DFT results

Crystal; Space group; System; Functional; Remark; Result; expt.
TaW2Mo3; P4/mmm; -; MS-B86bl; -; volume 15.9 Å3/atom; -
IrRuSrS6; P312; -; MGGAC; -; density of electronic states g(E) within roughly 0.2 eV on either side of the Fermi level 0.562 states/eV per atom; -
Pt4Sn; I4/m; -; DFT (r2SCAN); -; lowest zone-centre optic mode frequency (negative when imaginary) 83.66 cm^-1; -
PtTaS3Se; Pm; -; SCAN+rVV10; -; density of electronic states g(E) within roughly 0.4 eV on either side of the Fermi level 0.317 states/eV per atom; -
TiGeSi2O8; Immm; +1.6% biaxial strain in the (001) plane; DFT (PBEsol); -; volume 9.1 Å3/atom; -
CaEu3Sn8; P-3m1; -; DFT (r2SCAN); -; theoretical E_gap 0.00 eV; -
SnInZn3Se2; R-3m; -; PET-OMat-S (machine-learned potential); -; volume 21.4 Å3/atom; -
Al2MgSe4; I-42m; +3% biaxial strain in the (001) plane; r2SCAN+D3(BJ); -; "lowest zone-centre optic mode frequency (negative when imaginary) 97.14 cm^-1; relative permittivity εr (electronic contribution, averaged over directions) 5.028; orientationally averaged refractive index in the long-wavelength limit 2.242; refractive index difference ne − no -0.086"; -
Sn2ZnMgAs4; I-4; -; MACE-MPA-0 (machine-learned potential); -; E_form -0.25 eV per atom; -
Hf2Nb2CN2; Imm2; -; PET-OMat-S (machine-learned potential); without LO-TO splitting; highest Γ-point phonon frequency 598 cm^-1; -
InLa2MgN; P4/mmm; -; PET-OMat-S (machine-learned potential); -; volume 24.1 Å3/atom; -
C2H6Zn; P21/c; -; rVV10; doubtful: two programs disagree under rVV10; volume 9.7 Å3/atom; -
AlIn3N4; P-43m; -; DFT (r2SCAN); -; "ρ 6.272 g/cc; mean distance to the closest neighbouring atom 2.008 Å; lattice parameter a 4.837 Å; mean bond length at the Al site for 4-fold coordination 1.916 Å; mean bond length at the In site for 4-fold coordination 2.160 Å"; -
ScLaNa2SeS3; Pm; on the lattice of Na2YScSeS3; DFT (r2SCAN); -; "mean distance to the closest neighbouring atom 2.705 Å; mean La-site bond distance (CN = 6) 2.831 Å"; -
fluorite-type barium fluoride; -; -0.8% biaxial strain in the (110) plane; optB88-vdW; -; theoretical E_gap 6.71 eV; unstrained BaF2 (Fm-3m): band gap 10.5 eV
In3HfN4; Pm-3m; -0.8% biaxial strain in the (110) plane; DFT (PBEsol); without LO-TO splitting; highest Γ-point phonon frequency 482 cm^-1; -